We ran LDA on MgHgSe2 [P-4m2] and found that its theoretical band gap is 0.72 eV.
We ran PET-OMat-S (machine-learned potential) on Zn2STe [P3m1] (+1% biaxial strain in the (0001) plane) and found that its elastic strain energy is 1.528 meV per atom and its mean in-plane stress (negative in compression) is 0.989 GPa.
When trigonal Pb2CdS3 (lead cadmium sulfide) [P-3m1, #164] is calculated with PBEsol (remark: doubtful), the static εr is 77.6.
When tetragonal NbZr2CN2 [I4mm, #107] is calculated with PBEsol, the density of states within about 0.2 eV of the Fermi energy is 0.302 states/eV per atom, the Voigt–Reuss–Hill shear modulus is 171.3 GPa, the Hill Young's modulus EH is 425.2 GPa, the C11 is 484.6 GPa, the C12 is 237.1 GPa and the C13 is 106.6 GPa.
We ran PBEsol on villiaumite (sodium fluoride) (+1% biaxial strain in the (001) plane, other dimensions held) and found that its elastic strain energy is 0.850 meV per atom and its mean in-plane stress (negative in compression) is 1.151 GPa.
We ran r2SCAN on hexagonal WVC2 (tungsten vanadium carbide) [P-6m2, #187] and found that its ρ0λ averaged over transport directions is 10.84 10⁻¹⁶ Ω m², its basal-plane ρλ is 8.845 10⁻¹⁶ Ω m², its c-axis resistivity scaling figure of merit (ρ0λ) is 19.75 10⁻¹⁶ Ω m², its VRH Poisson's ratio is 0.256, its longitudinal sound velocity vl (polycrystalline) is 7.477 km/s and its polycrystalline transverse sound velocity is 4.284 km/s.
We ran EAM (force field) on B11 TiCu (-3.6% biaxial strain in the (110) plane) and found that its elastic strain energy is 29.91 meV per atom and its mean in-plane stress (negative in compression) is -9.761 GPa.
We ran PBEsol on rock salt hafnium carbide (remark: without LO-TO splitting) and found that its top zone-centre optical mode is 454 cm^-1.
We ran PBE on Hf2CSn MAX phase [P6_3/mmc, #194] and found that its density of states within about 0.2 eV of the Fermi energy is 0.371 states/eV per atom.
When rock salt silver bromide [Fm-3m, #225] (at 4 GPa) is calculated with PET-OMAD-S (machine-learned potential), the V/N is 21.4 Å³ per atom. Measurements on AgBr (Fm-3m) at ambient pressure find a volume of 24.07 Å³/atom (diffraction).
We ran rSCAN on tetragonal BaPbW2O8 (barium lead tungsten oxide) [I-4, #82] and found that its E_form is -2.48 eV atom⁻¹.
When trigonal ScGaN2 (scandium gallium nitride) [P3m1, #156] (+3% biaxial strain in the (0001) plane) is calculated with RPBE, the elastic strain energy is 15.38 meV per atom and the mean in-plane stress (negative in compression) is 5.677 GPa.
When hexagonal cadmium selenide is calculated with PBEsol on HSE06 bands with spin–orbit coupling, the directionally averaged electron mobility at 300 K is 715.0 cm² V⁻¹ s⁻¹, the electron mobility perpendicular to the c axis at 300 K is 720.5 cm² V⁻¹ s⁻¹, the c-axis component of the electron mobility tensor at 300 K is 704.0 cm² V⁻¹ s⁻¹, the directionally averaged hole mobility at 300 K is 41.44 cm² V⁻¹ s⁻¹, the 300 K ab-plane hole mobility μh is 45.07 cm² V⁻¹ s⁻¹ and the μh,c (300 K) is 34.17 cm² V⁻¹ s⁻¹. In experiments on it, the electron mobility is 650 cm²/(V s) (hexagonal (α)), the electron mobility is 650 cm²/(V s) (295 K), the electron mobility is 660 cm²/(V s) (300 K), the hole mobility is 75 cm²/(V s) (300 K), the hole mobility is 40 cm²/(V s) (300 K, Hall mobility, Hall effect) and the hole mobility is 50 cm²/(V s) (300 K).
When cubic BaCd intermetallic [Pm-3m, #221] is calculated with revPBE+D3(BJ), the V/N is 36.5 Å³ per atom.
When zinc blende lithium iodide [F-43m, #216] is calculated with GLLB-SC, the theoretical band gap is 7.35 eV. Experiment gives LiI (Fm-3m) a band gap of 5.9 eV.
When trigonal AgCuAl3 intermetallic [P3m1, #156] is calculated with EAM (force field), the lowest zone-center optical phonon frequency (negative if imaginary) is 83.91 cm^-1.
We ran PBEsol on rhombohedral SnGeSSe [R3m, #160] (+1.5% biaxial strain in the (0001) plane) and found that its C11 is 95.62 GPa, its C12 is 29.35 GPa, its C13 is 32.99 GPa, its C33 is 58.26 GPa, its C44 is -111.9 GPa and its elastic strain energy is 2.702 meV per atom.
When tetragonal PtAu intermetallic [P4/mmm, #123] is calculated with EAM (force field), the V/N is 17.0 Å³ per atom.
We ran LDA on cubic InGa3Sb4 (indium gallium antimonide) [P-43m, #215] and found that its V/N is 29.0 Å³ per atom.
When D022 titanium trialuminide [I4/mmm, #139] (+1.5% biaxial strain in the (001) plane, other dimensions held) is calculated with PBEsol (remark: without LO-TO splitting), the top zone-centre optical mode is 328 cm^-1.
We ran EAM (force field) on gamma-TiAl [P4/mmm] (+3% biaxial strain in the (001) plane) (remark: without LO-TO splitting) and found that its top zone-centre optical mode is 403 cm^-1.
When cubic TiWMoNi intermetallic [F-43m, #216] is calculated with PBEsol, the Debye temperature from elastic wave velocities is 358.2 K.
We ran MACE-MPA-0 (machine-learned potential) on Ga2AlAs2Sb [I-4m2] and found that its Voigt–Reuss–Hill shear modulus is 29.12 GPa, its Hill Young's modulus EH is 74.95 GPa, its C11 is 102.1 GPa, its C12 is 21.19 GPa, its C13 is 48.31 GPa and its C33 is 90.26 GPa.
When cubic LiPt7 intermetallic [Fm-3m, #225] is calculated with PBE, the E_form is -0.25 eV atom⁻¹.